NbTiGe$_2$As$_2$ (space group P4mm, #99) | DFT (r2SCAN) | density: 7.187 g/cm³ | mean distance to the nearest neighbour: 2.641 Å | lattice constant a: 3.564 Å | lattice constant c: 7.928 Å | mean distance from the Ge site to its 8 nearest neighbours: 2.636 Å
Bi$_3$In$_3$Cd$_3$SeS$_2$ (space group Cm, #8) | DFT (r2SCAN) | mean distance from the In site to its first shell of neighbours: 2.709 Å
Hf2Se4I3Br (space group P1) | HSE06+D3(BJ) | formation energy: -1.20 eV per atom
YSc2InN4 (space group Cmmm), +0.5% biaxial strain in the (001) plane | revTPSS | energy relative to the unstrained cell: 0.616 meV/atom | mean in-plane stress, positive in tension: 1.942 GPa
CuYTe$_2$ (space group P$\bar{3}$m1, #164) | B3PW91 | theoretical smallest direct gap: 1.896 eV
PtLi$_2$Na$_2$O$_4$ (space group C2/m, #12) | DFT (PBEsol) | electron effective mass: 1.97 electron masses
Li$_3$PSe$_4$ (space group Pmn2$_1$, #31), pressurized to 6 GPa | MACE-MPA-0 (machine-learned potential) | volume: 20.1 Å³ per atom
Ga$_4$InAgS$_4$Se$_4$ (space group P$\bar{4}$2m, #111), [110]–[001] shear strain: +1.5% | hybrid DFT (HSE06) | mean distance to the nearest neighbour: 2.400 Å | shortest distance from In to its first shell of neighbours: 2.474 Å | longest distance from In to its first shell of neighbours: 2.479 Å
GaMg$_2$PN$_4$ (space group Pmn2$_1$, #31), biaxial ε$_∥$ = -1.6%, (001) plane | DFT (r2SCAN) | static dielectric constant: 8.3
GaB$_4$As$_2$P$_2$Sb (space group P1, #1) | r2SCAN+rVV10+SOC | energy of mixing from GaB4P4Sb and GaB4As4Sb in the I-4 structure: 2.422 meV/atom
quaternary Heusler SnNiCoMn (space group F$\bar{4}$3m, #216), biaxial ε$_∥$ = -0.5%, (001) plane | DFT (PBEsol) | volume: 13.1 Å³ per atom
CuGe$_2$P$_3$ (space group Imm2, #44) | DFT (r2SCAN) | bulk modulus: 91 GPa; vs expt.: CuGe2P3 (alloy, F-43m): bulk modulus 86.7 GPa
Zn3TeS2 (space group I212121), +3% biaxial strain in the (001) plane, other dimensions held | DFT (PBEsol) (remark: doubtful) | static dielectric constant: 19.8
HgCd$_2$MgSSe$_3$ (space group Pm, #6) | BEEF-vdW | formation energy: -0.66 eV per atom
TiV2SiC4 (space group Pmm2) | DFT (r2SCAN) | formation energy: -0.10 eV per atom
Bi$_4$Te$_4$I$_3$Cl (space group Cm, #8) | DFT (LDA) | formation energy: -0.54 eV per atom
Sn$_2$GeSi (space group C2, #5), uniaxially strained by +2.4% along [100], zero transverse strain | hybrid DFT (HSE06) | energy relative to the unstrained cell: 5.741 meV/atom | uniaxial stress, positive in tension: 2.718 GPa
TiZr$_3$O$_8$ (space group P$\bar{4}$3m, #215) | PBEsol+DMFT | largest lasting moment of a d shell in the paramagnet: 0.040 μB | largest instantaneous moment of a d shell: 1.179 μB
Ga$_3$InP$_3$Sb (space group R3m, #160), biaxial ε$_∥$ = +1%, (0001) plane | DFT (PBEsol) | lowest optical phonon at the zone centre (negative if imaginary): 42.42 cm⁻¹
ZnMgTe$_2$ (space group Pmc2$_1$, #26), biaxial ε$_∥$ = -1.2%, (100) plane | r2SCAN+D3(BJ)-ATM | theoretical smallest direct gap: 2.150 eV
Si4GeSn3 (space group Pmm2), -0.8% biaxial strain in the (010) plane | hybrid DFT (HSE06) | theoretical band gap: 0.47 eV
TlGa3Al2N6 (space group P3m1) | r2SCAN+rVV10 | theoretical smallest direct gap: 0.281 eV
SrGdAu2Ga2 (space group P-3m1) | DFT (r2SCAN) (remark: without LO-TO splitting) | highest zone-center phonon: 174 cm⁻¹
SnAuCo (space group I4/mmm, #139) | MACE-MPA-0 (machine-learned potential) (remark: without LO-TO splitting) | highest zone-center phonon: 184 cm⁻¹
HfSiO4 (space group I41/amd) | r2SCAN+D3(BJ) | mean electronic relative permittivity: 3.705 | long-wavelength refractive index (mean over directions): 1.925 | birefringence (extraordinary less ordinary index): 0.051; vs expt.: HfSiO4 (phase not stated): electronic permittivity 3.8
SnZr$_2$Zn (space group I4/mmm, #139) | DFT (PBEsol) | phonon-limited resistivity at 300 K: 23.5 μΩ cm
In2GaAsBi2 (space group Imm2) | PET-MAD-S 1.6 (machine-learned potential) | formation energy: -0.13 eV per atom
HfMo5 (space group P4/mmm) | DFT (PBEsol) | elastic constant C33: 389.5 GPa | elastic constant C44: 96.40 GPa | Drude plasma energy (mean over directions): 6.445 eV | Drude plasma energy (in the basal plane): 6.796 eV | Drude plasma energy (along c): 5.678 eV | resistivity times mean free path, ρλ (mean over directions): 9.051 10⁻¹⁶ Ω m²
Tl$_2$Sc$_2$SSe$_3$ (space group P3m1, #156) | DFT (r2SCAN) | volume: 25.4 Å³ per atom
CoSi (space group Pnma, #62), uniaxially strained by +0.5% along [010] | DFT (r2SCAN) | density of states within about 0.2 eV of the Fermi level: 0.490 states/eV per atom
Zn5STe4 (space group R3m) | DFT (r2SCAN) | electron effective mass: 0.17 electron masses
HfSSe (space group P3m1, #156), biaxial ε$_∥$ = -3%, (0001) plane | r2SCAN+D3(BJ) | lattice constant a: 3.571 Å | lattice constant c: 6.112 Å | density: 7.124 g/cm³ | mean distance to the nearest neighbour: 2.553 Å | shortest distance from Se to its first shell of neighbours: 2.638 Å | longest distance from Se to its first shell of neighbours: 2.638 Å